Computed values

Compound & Symmetry & Case & Functional & Result & measured \\
\hline
GeC4F3 & P1 & - & hybrid DFT (HSE06) & calculated bandgap energy 0.00 eV & - \\
orthorhombic Sc$_{3}$TiCu$_{2}$Si$_{3}$ & Amm2 & - & DFT (r2SCAN) & ρ 4.45 g/cc; energy relative to competing phases 50 meV per atom; cohesive energy 4.95 eV per atom; density of states at the Fermi level 0.22 per eV per atom & - \\
cubic ZnAl$_{2}$S$_{4}$ & Fd-3m & - & r2SCAN+rVV10 & formation energy -1.22 eV per atom & - \\
tetragonal HfGeTe & P4/nmm & - & DFT-PBE & atomic volume 24.1 Å3/atom & volume 21.22 Å³/atom (diffraction) \\
rhombohedral NaTlSe$_{2}$ & R-3m & - & hybrid DFT (HSE06) & calculated bandgap energy 0.74 eV & - \\
hexagonal Ag2O & P-3m1 & - & DFT-PBE & ρ 8.73 g/cc; energy relative to competing phases 126 meV per atom; cohesive energy 2.69 eV per atom; density of states at the Fermi level 0.70 per eV per atom & Ag2O (Pn-3m): cohesive energy 849.32 kJ/mol (enthalpy of atomisation at 298 K); Ag2O (cubic, Pn-3m): density 7.22 g/cm³ (298 K) \\
zinc-blende BP & - & - & diffusion Monte Carlo on cohesion (with LDA's fixed nodes) & cohesive energy E$_{coh}$ from diffusion quantum Monte Carlo 5.19 eV per atom & cohesive energy 5.14 eV per atom (with the zero-point energy taken out) \\
ZnMn4S5 & R3m & - & r2SCAN+rVV10 & maximum local moment m$_{max}$ 4.10 μB; volume magnetization μ$_{0M}$ 0.00 T; energy change from FM to the most stable non-FM ordering -189 meV per magnetic atom & - \\
orthorhombic Si$_{4}$H & Cmce & - & DFT-PBE & formation energy 0.02 eV per atom & - \\
rhombohedral MnBr$_{3}$ & R-3c & - & r2SCAN+rVV10 & formation energy -0.86 eV per atom & - \\
tetragonal BaMg$_{2}$Ge$_{2}$ & I4/mmm & - & r2SCAN+rVV10 & magnetic moment 0.00 μ_B/atom & - \\
cubic Cs$_{2}$BiBr$_{6}$ & Fm-3m & - & r2SCAN+rVV10 & calculated bandgap energy 0.00 eV & - \\
monoclinic TlMnTe$_{2}$ & C2/m & - & DFT (r2SCAN) & calculated E$_{g}$^dir 0.70 eV & - \\
infinite-layer CaCuO$_{2}$ & - & kelvin: 600 & PBEsol+DMFT at 600 K, paramagnetic & long-time μ$_{loc}$ (DMFT) 0.2 μB; largest unscreened (instantaneous) local moment along one axis within DMFT 0.79 μB & - \\
rhombohedral Co$_{3}$S$_{8}$ & R-3 & - & DFT (r2SCAN) & magnetic moment 0.09 μ_B/atom & - \\
Ti6Os2Be & I4/mmm & - & r2SCAN+rVV10 & magnetic moment 0.00 μ_B/atom & - \\
rhombohedral TlF$_{3}$ & R-3c & - & DFT (r2SCAN) & ρ 6.92 g/cc; energy relative to competing phases 36 meV per atom; cohesive energy 3.15 eV per atom & TlF3 (Pnma): density 8.65 g/cm³ (298 K) \\
monoclinic TiS$_{3}$ & P2$_{1}$/m & - & hybrid DFT (HSE06) & calculated E$_{g}$^dir 1.10 eV & optical gap 1.07 eV (at an unstated temperature, from the photocurrent's spectrum, on interconnected ribbons) \\
Cs3Fe4(PO4)4 & P1 & - & DFT (r2SCAN) & ρ 3.59 g/cc; cohesive energy 5.10 eV per atom; density of states at the Fermi level 0.455 per eV per atom & - \\
tetragonal PbBiO$_{2}$Cl & P4/mmm & - & r2SCAN+rVV10 & ρ 8.40 g/cc; energy relative to competing phases 14 meV per atom; cohesive energy 4.01 eV per atom & PbBiO2Cl (perite, Cmcm): density 8.16 g/cm³ \\
orthorhombic LaTh$_{2}$PS$_{4}$ & Pmc2$_{1}$ & - & DFT (r2SCAN) & ρ 6.44 g/cc; energy relative to competing phases 146 meV per atom; cohesive energy 5.98 eV per atom & - \\
L21 ScPt$_{2}$Sn & - & - & DFT (r2SCAN) & formation energy -0.93 eV per atom & - \\
orthorhombic Na$_{2}$PdO$_{2}$ & Immm & - & hybrid DFT (HSE06) & calculated E$_{g}$^dir 3.76 eV & - \\
rhombohedral Cs$_{2}$KCl & R-3m & - & DFT-PBE & ρ 2.05 g/cc; energy relative to competing phases 45 meV per atom; cohesive energy 1.89 eV per atom; density of states at the Fermi level 0.52 per eV per atom & - \\